| formula | symmetry | case | expt. | functional | remark | result |
|---|---|---|---|---|---|---|
| Rb$_2$SrSn$_2$Se$_4$ | C2/m, monoclinic | iodine on the selenium site (7-fold site), 1-in-12 replacement | - | r2SCAN+rVV10 | - | calculated widest gap near the Fermi level 0.547 eV; calculated gap between filled and empty levels 0.547 eV |
| ordered Cd$_{0.875}$Hg$_{0.125}$Se$_{0.875}$Te$_{0.125}$ | P3m1, trigonal | gold on the cadmium site (site 1 of 7), 1-in-21 replacement | - | HISS | - | calculated widest gap near the Fermi level 0.968 eV; calculated gap between filled and empty levels 0.000 eV |
| rubidium hexafluorozirconate (Rb$_2$ZrF$_6$) | P$\bar{3}$m1, trigonal | - | - | HISS | - | calculated widest gap near the Fermi level 10.38 eV; calculated gap between filled and empty levels 10.38 eV |
| Ca3SiO5 | P63mc | Cl substituting for O (site 3 of 3), 1 in 20 | - | WC | doubtful | calculated widest gap near the Fermi level 1.374 eV |
| AgNCO | Cmcm | neutral N-on-C antisite, 32-atom cell | undoped AgNCO (Cmcm): optical gap = 4.0 eV (optical) | HSE06+D3(BJ) | - | calculated widest gap near the Fermi level 3.207 eV; calculated gap between filled and empty levels 0.000 eV |
| stannite Cu$_2$HgSnSe$_4$ | I$\bar{4}$2m, tetragonal | beryllium on the tin site, 1-in-4 replacement | undoped Cu2HgSnSe4 (stannite, I-42m): band gap = 0.17 eV (300 K, direct) | HSE | doubtful: the moment doesn't fit the electron count, so bands are partly filled on this k-mesh | calculated widest gap near the Fermi level 0.345 eV; calculated gap between filled and empty levels 0.000 eV; net spin moment of the cell 1.25 μB; largest spin moment on one atom 0.066 μB |
| YSc$_4$InN$_6$ | P$\bar{3}$m1, trigonal | phosphorus on the nitrogen site (next to 3 Sc and 3 Y), 1-in-18 replacement | - | HISS | - | calculated widest gap near the Fermi level 1.371 eV; calculated gap between filled and empty levels 1.371 eV |
| Cd6HgS6Se | R3m | neutral Cd vacancy (site 4 of 6), 42-atom cell | - | DFT-LDA | doubtful | calculated widest gap near the Fermi level 0.283 eV |